DFT results

B2 CoFe, [111] axis strained uniaxially by +3% / PET-OMat-S (machine-learned potential) / average volume per atom: 11.7 Å³/atom [experiment: unstrained CoFe (Pm-3m): volume = 11.66 Å³/atom (diffraction)]
cubic inverse perovskite Ca3GeO / PBEsol / average volume per atom: 20.5 Å³/atom [experiment: volume = 21.14 Å³/atom (diffraction)]
cubic LaH3 / SevenNet-0 (machine-learned potential) / average volume per atom: 10.8 Å³/atom
BaCdSnH2 (space group P3m1) / MACE-MPA-0 (machine-learned potential) / average volume per atom: 21.1 Å³/atom
ReMoS2Te2 (space group P3m1), +1% biaxial strain in the (0001) plane / optB88-vdW / average volume per atom: 21.8 Å³/atom
CoNi2Si6 (space group Immm), at a pressure of 10 GPa / GFN1-xTB (tight binding) / average volume per atom: 13.4 Å³/atom
berlinite AlPO4 (space group P3121), ε_biax = -2% in the (0001) plane / PBE / average volume per atom: 13.3 Å³/atom [experiment: unstrained AlPO4 (P3121): volume = 12.89 Å³/atom (diffraction)]
CdMn3Te4 (space group P-3m1), at 6 GPa / PBE / average volume per atom: 22.4 Å³/atom
B2 CsBr, ε_biax = +2.4% in the (110) plane / LDA / average volume per atom: 37.2 Å³/atom
ordered GaP0.2As0.8 (space group I-4m2) / LAK / average volume per atom: 23.3 Å³/atom
Ta3CN2 (space group Amm2) / PET-OMat-S (machine-learned potential) / average volume per atom: 11.8 Å³/atom
In6AlBN8 (space group P-42m) / GFN1-xTB (tight binding) / average volume per atom: 14.9 Å³/atom